DFT results

ilmenite BiNaO<sub>3</sub> (space group No. 148); DFT (r2SCAN); mean atomic volume 14 Å^3/atom; vs measured: volume = 14.30 Å³/atom (diffraction)
CeFeRuB6 (space group Imm2); DFT (r2SCAN); mean atomic volume 9 Å^3/atom
orthorhombic ordered Ba<sub>0.5</sub>Sr<sub>0.5</sub>Cl<sub>2</sub>O<sub>2</sub> (space group No. 31); DFT (r2SCAN); mean atomic volume 21 Å^3/atom
orthorhombic As<sub>2</sub>O<sub>3</sub> (space group No. 18); r2SCAN+D4; mean atomic volume 19 Å^3/atom; vs measured: As2O3 (P21/c): volume = 15.41 Å³/atom (diffraction)
BaSrTiGeO6 (space group R3m); DFT (r2SCAN); mean atomic volume 12 Å^3/atom
EuSiSe3 (space group P-1); r2SCAN+rVV10; mean atomic volume 27 Å^3/atom
orthorhombic V<sub>2</sub>O<sub>3</sub> (space group No. 36); r2SCAN+U; mean atomic volume 16 Å^3/atom; vs measured: V2O3 (R-3c): volume = 9.91 Å³/atom (diffraction)
rhombohedral Fe<sub>7</sub>LaBa (space group No. 166); DFT (r2SCAN); mean atomic volume 17 Å^3/atom
monoclinic K<sub>2</sub>CoVO<sub>5</sub>H (space group No. 9); r2SCAN+U; mean atomic volume 15 Å^3/atom
Si2AsPH2 (space group P21); DFT (r2SCAN); mean atomic volume 17 Å^3/atom
orthorhombic Ga<sub>6</sub>Fe<sub>4</sub>V<sub>2</sub>Gd (space group No. 71); DFT (r2SCAN); mean atomic volume 15 Å^3/atom
tetragonal Ru<sub>4</sub>WGdSi<sub>3</sub> (space group No. 129); DFT (r2SCAN); mean atomic volume 15 Å^3/atom
YAuAl (space group Pnma); DFT (r2SCAN); mean atomic volume 21 Å^3/atom
LiNbO3-type ZnPbO<sub>3</sub>; DFT (r2SCAN); mean atomic volume 12 Å^3/atom
CoBO3 (space group P6322), no spin; r2SCAN+U; mean atomic volume 8 Å^3/atom
Cr3VCl2F6 (space group C2/m); r2SCAN+rVV10; mean atomic volume 16 Å^3/atom